Computed values

Zr4FeN2 (Cmcm), spins ferromagnetic by HSEsol -> calculated band gap 0.0 eV
Ca₂MoRuO₆ (C2/m, No. 12) by PBEsol -> calculated band gap 0.0 eV
CdPbO₂ (Pmm2, No. 25), under an applied pressure of 8 GPa by HSE06+D3 -> calculated band gap 1.6 eV
SrIn₂O₄ (Ama2, No. 40) by r2SCAN -> calculated band gap 1.8 eV; vs measured: SrIn2O4 (orthorhombic, Pnma): band gap = 3.67 eV (powder, diffuse reflectance)
BaCaBiBr (R3̄m, No. 166), uniaxial strain ∥ [11̄00]: -3% by PBEsol -> calculated band gap 1.7 eV
Hf4NiPd7Pb4 (P-43m) by HSE06 -> calculated band gap 0.0 eV
K₃LuH₂F₄ (C2/m, No. 12), in the unit cell of K₃ScH₂F₄ by vdW-DF-C09 -> calculated band gap 4.3 eV
Zr₃TiS₈ (R3̄m, No. 166), under an applied pressure of 3 GPa by rev-vdW-DF2 -> calculated band gap 0.0 eV
wurtzite CdSe, uniaxial strain ∥ [11̄00]: +1.2% by OFR2 -> calculated band gap 0.8 eV; vs measured: unstrained CdSe (P63mc): band gap = 1.7 eV (300 K)
CsInBiH (P3m1, No. 156), biaxial ε∥ = -1%, (0001) plane by HSE06 (remark: doubtful) -> calculated band gap 0.6 eV
BiSbO4 (I41/amd), on the lattice of BiVO4 by HSE06 -> calculated band gap 3.4 eV
RbScGaF₇ (Amm2, No. 38), uniaxial strain ∥ [001]: -1.2% by HSE06 -> calculated band gap 7.2 eV
PbSnMgTe₃ (Imm2, No. 44) by vdW-DF2 -> calculated band gap 0.3 eV
Ge8SiC7 (P3m1), +1.6% biaxial strain in the (0001) plane by rVV10 -> calculated band gap 0.0 eV
Pb2FeMoO6 (I4/m) by HSE06 (remark: doubtful) -> calculated band gap 0.0 eV
Pb₂La₂ZnW₂O₁₂ (R3̄, No. 148) by HSE03 -> calculated band gap 3.8 eV
Ga₂SeS (Cm, No. 8), uniaxially strained by -3% along [100], zero transverse strain by LMBJ -> calculated band gap 1.9 eV
Hg2ZnSb2 (P3m1), +1% biaxial strain in the (0001) plane, other dimensions held by PBEsol+D3(BJ) -> calculated band gap 0.0 eV
YTaO₄ (P4̄m2, No. 115), in the unit cell of BiTaO₄ by mBJ -> calculated band gap 3.8 eV; vs measured: YTaO4 (phase not stated): optical gap = 5.1 eV (undoped, absorption and luminescence spectra)
Ti4TaC5 (I4/m), at 15 GPa by HSEsol+SOC -> calculated band gap 0.0 eV
β-berlinite (AlPO₄) by TASK -> calculated band gap 8.8 eV; vs measured: AlPO4 (phase not stated): optical gap = 8.1 eV
Ti₉Al₃C₂N (P3̄m1, No. 164), biaxial ε∥ = -3.6%, (101̄0) plane by PBEsol -> calculated band gap 0.0 eV
KAg2PCl6 (R3) by r2SCAN (remark: doubtful: it relaxed to a cell whose proportions differ from the given one's by over 8%) -> calculated band gap 2.9 eV
SbAs3Se6 (P21/m) by HSE06+D3 -> calculated band gap 0.9 eV
Pb₂Zn₂S₃Te (Amm2, No. 38), in the unit cell of Pb₂Cd₂S₃Te by HSE06 -> calculated band gap 1.4 eV
Hf5Al2N3 (R-3m), -0.5% uniaxial strain along [11-20] by HSE06 -> calculated band gap 0.0 eV
Cr2VNb2N5 (P1), Cm order by r2SCAN -> calculated band gap 0.0 eV
Ba2PtFeZn6 (Fm-3m), at 2 GPa by MGGAC -> calculated band gap 0.0 eV
NbMoAl6 (P4/mmm), -4.5% uniaxial strain along [001] by mBEEF -> calculated band gap 0.0 eV
GaAlPAs (Pmm2, No. 25) by M08-SO -> calculated band gap 3.5 eV
wurtzite HgSe by vdW-DF3-opt1 -> calculated band gap 0.0 eV; vs measured: HgSe (F-43m): band gap = 0.0 eV (zero-gap material)
Hf2NbB4 (Immm) by LDA -> calculated band gap 0.0 eV